Computed values

crystal; symmetry; case; experiment; functional; remark; calculated energy band gap [eV]
triclinic vanadium(V) oxide arsenate; P-1; ε_biax = +2% in the (001) plane; -; r2SCANh; -; 2.38
2H-zinc monosulfide; -; +2.25% uniaxial deformation along [0001]; unstrained ZnS (2H, P63mc): band gap 3.91 eV (2 K, gap at Gamma); GW (G0W0@PBEsol); -; 3.23
tetragonal HfZr2GeO8; P-4m2; at a pressure of 16 GPa; -; vdW-DF-cx; -; 1.32
monoclinic Ge2Sb2Se2Te3; Cm; ε_biax = +2.4% in the (001) plane; -; PBEsol; -; 0.00
Li8HfO6; R-3; +3% biaxial strain in the (0001) plane; -; HSEsol; -; 6.91
cubic caesium manganese fluoride; Pm-3m; cell parameters taken from CsCdF3; -; HSE06; -; 4.63
orthorhombic MnFeNi2; Pmmm; ε_biax = +1% in the (001) plane; -; PBEsol; -; 0.00
orthorhombic FeNi3; Cmmm; cell parameters taken from PdNi3; -; PW91; -; 0.00
rhombohedral B4AlNSb4; R3m; -; -; PBEsol; -; 0.00
LiBaF3; Pm-3m; +3% shear strain between [110] and [001]; unstrained LiBaF3 (Pm-3m): optical gap 10.08 eV (single crystal, VUV absorption edge); PBEsol; -; 6.53
tetragonal CaSrPb2O6; P4/mmm; -; -; PBEsol; -; 0.00
orthorhombic Ti2HfCN2; Immm; ε_biax = -2.4% in the (100) plane; -; PBEsol; -; 0.00
Sb6STe8; -; 2D slab, ε_biax = +1.6% in plane; -; HSE03; -; 0.70
tetragonal In2PAs; P-4m2; -; -; HSE06; -; 0.65
rhombohedral lithium metaniobate; R3c; -; optical gap 3.9 eV (single crystal); HSE06@PBE; -; 5.45
tetragonal titanium(IV) oxide; P42/nmc; -; TiO2 (phase not stated): band gap 3.22 eV; HSE06; -; 4.04
NiAs-type iron monoselenide; -; -; -; HSE06; -; 0.00
trigonal Hf2WMo3N6; P3m1; ε_biax = -0.75% in the (0001) plane; -; SCAN; -; 0.00
trigonal Pb3Zn3SSe5; P3m1; -; -; HSE06; -; 0.72
Bi2Sb2Se3Te3; Cm; +3% biaxial strain in the (001) plane; -; HSE06@PBE; -; 0.21
CdGeSb2Te5; P3m1; -2.25% biaxial strain in the (0001) plane; -; PBE; -; 0.00
antifluorite disodium telluride; -; -; -; HSE06; -; 2.80
tetragonal Ga4Sb3Bi; P-4m2; -; -; HSE06; doubtful: the k-mesh, or the interpolation on it, may be too coarse; 0.16
monoclinic InAlO3; C2/m; -; -; HSE06@PBE; -; 3.57